First-principles data

| Formula | Symmetry | Case | Method | Result | expt. |
|---|---|---|---|---|---|
| TiP-type ZrAs | P63/mmc | (10-12) surface | DFT (r2SCAN) | E$_{vac}$ − E$_F$ 3.32 eV | - |
| pyrochlore yttrium dititanate | - | - | SCAN | ΔE$_f$ -3.69 eV atom⁻¹ | formation enthalpy -3870 kJ/mol (powder, 298.15 K, oxide melt solution calorimetry) |